At the PET-MAD-S 1.6 (machine-learned potential) level, P3 Sc2 Y1 [P4/mmm] shows an elastic constant C44 of 56.71 GPa, a Poisson's ratio (Hill average) of 0.199, a longitudinal speed of sound in a polycrystal of 7.027 km/s, a transverse speed of sound in a polycrystal of 4.309 km/s and an elastic Debye temperature of 519.1 K.

According to PET-MAD-S 1.6 (machine-learned potential), C3 Hf2 P1 Zr2 [R-3m] has an elastic constant C44 of 153.9 GPa, a Poisson's ratio (Hill average) of 0.210, a longitudinal speed of sound in a polycrystal of 6.460 km/s, a transverse speed of sound in a polycrystal of 3.913 km/s and an elastic Debye temperature of 532.9 K.

According to SevenNet-l3i5 (machine-learned potential), Ba2 Cu1 Se3 [P-6] has an elastic constant C44 of 0.87 GPa, a Poisson's ratio (Hill average) of 0.459, a longitudinal speed of sound in a polycrystal of 2.715 km/s, a transverse speed of sound in a polycrystal of 0.750 km/s and an elastic Debye temperature of 74.65 K.

At the PET-MAD-S 1.6 (machine-learned potential) level, ordered InP0.8As0.2 [R3m] shows an elastic constant C44 of 24.88 GPa.

At the PET-OMat-S (machine-learned potential) level, ordered CdSe0.5Te0.5 [R3m] (on the lattice of Hg2SeTe) shows an elastic constant C44 of 11.94 GPa, a Poisson's ratio (Hill average) of 0.319, a longitudinal speed of sound in a polycrystal of 3.147 km/s, a transverse speed of sound in a polycrystal of 1.623 km/s and an elastic Debye temperature of 167.1 K.

At the GFN1-xTB (tight binding) level, ordered Ge0.75Si0.25 [P-4m2] shows an elastic constant C44 of 43.66 GPa, a Poisson's ratio (Hill average) of 0.285, a Vickers hardness (empirical estimate) of 5.505 GPa, a longitudinal speed of sound in a polycrystal of 5.308 km/s, a transverse speed of sound in a polycrystal of 2.910 km/s and an elastic Debye temperature of 336.2 K.

According to SevenNet-l3i5 (machine-learned potential), Fe2PBr [R3m] has an elastic constant C44 of 21.02 GPa, a Poisson's ratio (Hill average) of 0.340, a longitudinal speed of sound in a polycrystal of 4.100 km/s, a transverse speed of sound in a polycrystal of 2.018 km/s and an elastic Debye temperature of 262.4 K.

At the MACE-MPA-0 (machine-learned potential) level, Ca1 In2 Se4 [I-42m] shows an elastic constant C44 of 4.74 GPa and a Poisson's ratio (Hill average) of 0.371.

At the DFT-PBEsol level, Li1 Ru1 Zn2 [Fm-3m] shows an elastic constant C44 of 83.24 GPa and a Poisson's ratio (Hill average) of 0.345.

At the SevenNet-l3i5 (machine-learned potential) level, Mg2CdZnO4 [P4mm] shows an elastic constant C44 of 58.38 GPa.

According to PET-MAD-S 1.6 (machine-learned potential), La1 Pt1 Sb1 [P-6m2] has an elastic constant C44 of 32.28 GPa, a Poisson's ratio (Hill average) of 0.351, a longitudinal speed of sound in a polycrystal of 3.481 km/s, a transverse speed of sound in a polycrystal of 1.669 km/s and an elastic Debye temperature of 189.8 K.

According to DFT-PBE, Mg3 O5 Sn2 [I4/mmm] has an elastic constant C44 of -2.68 GPa.

Experimentally, Cu (Fm-3m) has a C44 of 75 GPa (single crystal, 300 K), a Poisson's ratio of 0.35 (annealed), a longitudinal speed of sound of 4800 m/s (ultrasound), a transverse speed of sound of 2.325 km/s (polycrystal, 295 K) and a Debye temperature of 342 K (value at absolute zero). According to DFT-PBEsol, fcc Cu has an elastic constant C44 of 93.80 GPa, a Poisson's ratio (Hill average) of 0.340, a longitudinal speed of sound in a polycrystal of 5.160 km/s, a transverse speed of sound in a polycrystal of 2.538 km/s and an elastic Debye temperature of 377.9 K.

According to rigid-ion Morse (force field), Ca2TiSnO6 [P4/mmm] has an elastic constant C44 of 96.83 GPa.

According to PET-OMat-S (machine-learned potential), Fe2 Mn2 Ni1 [I4mm] (remark: not the ground state) has an elastic constant C44 of 101.8 GPa.

According to MACE-MPA-0 (machine-learned potential), Al1 Bi2 Fe1 O6 [R3] (remark: not the ground state) has an elastic constant C44 of 41.17 GPa, a Poisson's ratio (Hill average) of 0.299, a longitudinal speed of sound in a polycrystal of 4.592 km/s, a transverse speed of sound in a polycrystal of 2.456 km/s and an elastic Debye temperature of 353.3 K.